Simulation summary

With r2SCAN+D3(BJ), we obtain for PtTe (platinum telluride) [R-3m, #166] ((0001) plane strained biaxially by -0.8%) a cell parameter a of 3.924 angstrom, a unit-cell edge length c of 20.42 angstrom, a crystallographic density D_x of 11.80 g/cc, an average nearest-neighbor distance of 2.591 angstrom, a d_min(Pt–first shell) of 2.591 angstrom and a largest Pt–ligand distance in the first coordination shell of 2.719 angstrom. Measurements on unstrained PtTe (R-3m) find a = 3.953, c = 19.794 Å (single crystal, 200 K, single-crystal X-ray diffraction).
With DFT-r2SCAN, we obtain for InPS4 [I-4, #82] a cell parameter a of 5.742 angstrom, a unit-cell edge length c of 9.047 angstrom, a crystallographic density D_x of 3.051 g/cc, an average nearest-neighbor distance of 2.119 angstrom, a d_min(In–first shell) of 2.499 angstrom and a largest In–ligand distance in the first coordination shell of 2.499 angstrom. Experimentally, it has a = 5.623 Å (tetragonal) and a density of 3.16 g/cm³ (tetragonal).
Calculations on Cd4ZnSeTe4 [I-4m2] with DFT-HSE06 yield a cell parameter a of 4.517 angstrom, a unit-cell edge length c of 32.05 angstrom, a crystallographic density D_x of 5.607 g/cc, an average nearest-neighbor distance of 2.744 angstrom, a d_min(Cd–first shell) of 2.693 angstrom and a largest Cd–ligand distance in the first coordination shell of 2.829 angstrom.
With DFT-r2SCAN, we obtain for hexagonal SnNi3 a cell parameter a of 5.246 angstrom, a unit-cell edge length c of 4.206 angstrom, a crystallographic density D_x of 9.767 g/cc, an average nearest-neighbor distance of 2.539 angstrom and an average bond length from Sn to its 12 closest atoms of 2.627 angstrom. When it is measured, a = 5.296 Å (LT, Mg3Cd type, XRD).
With r2SCAN+D3(BJ), we obtain for silicon disulfide (SiS2) [Ibam, #72] (under an applied pressure of 6 GPa) a cell parameter a of 5.084 angstrom, a cell length b of 8.627 angstrom, a unit-cell edge length c of 5.369 angstrom, a crystallographic density D_x of 2.601 g/cc, an average nearest-neighbor distance of 2.109 angstrom and a mean distance between the sulfur site and the 2 closest atoms of 2.109 angstrom. As measured, SiS2 (orthorhombic, Ibam) at ambient pressure has a density of 2.02 g/cm³.
With DFT-r2SCAN, we obtain for stannite copper zinc germanium selenide ((001) plane strained biaxially by +1%) a cell parameter a of 5.634 angstrom, a unit-cell edge length c of 11.06 angstrom, a crystallographic density D_x of 5.497 g/cc, an average nearest-neighbor distance of 2.411 angstrom, a d_min(Zn–first shell) of 2.488 angstrom and a largest Zn–ligand distance in the first coordination shell of 2.488 angstrom. Experiment gives unstrained Cu2ZnGeSe4 (stannite, I-42m) a = 5.622, c = 11.06 Å (300 K). Experiment gives unstrained Cu2ZnGeSe4 (tetragonal stannite, I-42m) a density of 5.54 g/cm³ (calculated from X-ray cell).
Calculations on PtAlF6 (platinum aluminum fluoride) [C2/m, #12] with r2SCAN+rVV10 yield a cell parameter a of 4.974 angstrom, a unit-cell edge length c of 4.921 angstrom, a crystallographic density D_x of 5.817 g/cc, an average nearest-neighbor distance of 1.832 angstrom and an angle between the a and c axes of the conventional cell of 106.5 °.
With DFT-PBEsol, we obtain for Dy4Pt4BiSb3 (dysprosium platinum bismuth antimonide) [P-43m, #215] a cell parameter a of 6.568 angstrom, a crystallographic density D_x of 11.75 g/cc and an average nearest-neighbor distance of 2.828 angstrom.
With DFT-r2SCAN, we obtain for intermetallic RuRhZnSn [F-43m, #216] a cell parameter a of 6.196 angstrom, a crystallographic density D_x of 10.84 g/cc and an average nearest-neighbor distance of 2.683 angstrom.
With DFT-r2SCAN, we obtain for Mo3Ti3Ge2Si [P-62m, #189] a cell parameter a of 6.993 angstrom, a unit-cell edge length c of 3.273 angstrom, a crystallographic density D_x of 7.245 g/cc, an average nearest-neighbor distance of 2.562 angstrom, a d_min(Ge–first shell) of 2.624 angstrom and a largest Ge–ligand distance in the first coordination shell of 2.727 angstrom.
Calculations on AlGa2NP2 [I-4m2, #119] with DFT-r2SCAN yield a cell parameter a of 3.648 angstrom, a unit-cell edge length c of 15.36 angstrom, a crystallographic density D_x of 3.938 g/cc, an average nearest-neighbor distance of 2.195 angstrom, a d_min(P–first shell) of 2.313 angstrom and a largest P–ligand distance in the first coordination shell of 2.317 angstrom.
Calculations on Mg2BN2Cl [C2/c] with DFT-r2SCAN yield a cell parameter a of 9.038 angstrom, a cell length b of 6.489 angstrom, a unit-cell edge length c of 6.505 angstrom, a crystallographic density D_x of 2.282 g/cc, an average nearest-neighbor distance of 1.763 angstrom and an angle between the a and c axes of the conventional cell of 110.3 °. Experimentally, Mg2BN2Cl (orthorhombic) has a density of 2.385 g/cm³ (powder, X-ray density).
With r2SCAN+D3(BJ), we obtain for ZrMoS4 (zirconium molybdenum sulfide) [Pm, #6] a cell parameter a of 5.907 angstrom, a cell length b of 3.337 angstrom, a unit-cell edge length c of 6.312 angstrom, a crystallographic density D_x of 4.419 g/cc, an average nearest-neighbor distance of 2.448 angstrom and an angle between the a and c axes of the conventional cell of 107.7 °.
Calculations on TiMnAl2 [P4/mmm] with DFT-PBEsol yield a cell parameter a of 2.772 angstrom, a unit-cell edge length c of 7.401 angstrom, a crystallographic density D_x of 4.576 g/cc, an average nearest-neighbor distance of 2.625 angstrom and an average bond length from Al to its 12 closest atoms of 2.723 angstrom.
Calculations on Ag2CdSiSe3Te [Cm] with DFT-HSE06 yield a cell parameter a of 8.509 angstrom, a cell length b of 8.344 angstrom, a unit-cell edge length c of 7.431 angstrom, a crystallographic density D_x of 5.481 g/cc, an average nearest-neighbor distance of 2.461 angstrom and an angle between the a and c axes of the conventional cell of 124.1 °.
Calculations on Ba2CoAuN (barium cobalt gold nitride) [P4/mmm, #123] with DFT-r2SCAN yield a cell parameter a of 5.754 angstrom, a unit-cell edge length c of 3.532 angstrom, a crystallographic density D_x of 7.733 g/cc and an average nearest-neighbor distance of 2.532 angstrom.
With DFT-r2SCAN, we obtain for zinc silicon nitride (ZnSiN2) [I-42d, #122] ((001) plane strained biaxially by -0.5%) a cell parameter a of 4.422 angstrom, a unit-cell edge length c of 8.345 angstrom, a crystallographic density D_x of 4.946 g/cc, an average nearest-neighbor distance of 1.817 angstrom, a d_min(N–first shell) of 1.744 angstrom and a largest N–ligand distance in the first coordination shell of 1.744 angstrom.
Calculations on CuHg2GaSe4 (copper mercury gallium selenide) [I-42m, #121] with DFT-r2SCAN yield a cell parameter a of 5.826 angstrom, a unit-cell edge length c of 12.00 angstrom, a crystallographic density D_x of 6.934 g/cc and an average nearest-neighbor distance of 2.491 angstrom.
Calculations on BClBrI [P21/m] (at 1 GPa) with HSE06+D3 yield a cell parameter a of 6.420 angstrom, a cell length b of 6.833 angstrom, a unit-cell edge length c of 6.433 angstrom, a crystallographic density D_x of 3.387 g/cc, an average nearest-neighbor distance of 1.863 angstrom and a d_min(B–first shell) of 1.726 angstrom.
Calculations on Ga2Te3 [I41md] (+0.75% biaxial strain in the (001) plane) with DFT-r2SCAN yield a cell parameter a of 7.805 angstrom, a unit-cell edge length c of 11.87 angstrom, a crystallographic density D_x of 4.797 g/cc, an average nearest-neighbor distance of 2.607 angstrom, a d_min(Te–first shell) of 2.590 angstrom and a largest Te–ligand distance in the first coordination shell of 2.689 angstrom. Measurements on unstrained Ga2Te3 (sphalerite, F-43m) find a density of 5.75 g/cm³.
Calculations on CsBrCl2 [R-3m] with DFT-PBEsol yield a cell parameter a of 6.135 angstrom, a unit-cell edge length c of 11.74 angstrom, a crystallographic density D_x of 3.693 g/cc and an average nearest-neighbor distance of 2.666 angstrom.
With HSE06+D3, we obtain for In3AlS6 [Cm] (at 2 GPa) a cell parameter a of 6.523 angstrom, a cell length b of 3.725 angstrom, a unit-cell edge length c of 17.81 angstrom, a crystallographic density D_x of 4.357 g/cc, an average nearest-neighbor distance of 2.408 angstrom and a d_min(S–first shell) of 2.166 angstrom.
Calculations on intermetallic Ti3NbAl4 [Pm, #6] with DFT-r2SCAN yield a cell parameter a of 5.210 angstrom, a cell length b of 4.560 angstrom, a unit-cell edge length c of 5.461 angstrom, a crystallographic density D_x of 4.408 g/cc, an average nearest-neighbor distance of 2.723 angstrom and an angle between the a and c axes of the conventional cell of 90.21 °.
With DFT-PBEsol, we obtain for MnFe2In [Fm-3m] a cell parameter a of 5.880 angstrom, a crystallographic density D_x of 9.197 g/cc and an average nearest-neighbor distance of 2.546 angstrom.